Simulation summary

RuAl (Pm3̄m), under a constant hydrostatic pressure of 4 GPa by r2SCAN → cell parameter a 2.964 Å; vs measured: RuAl (Pm-3m) at ambient pressure: a = 2.992 Å (quoted from Fleischer et al.)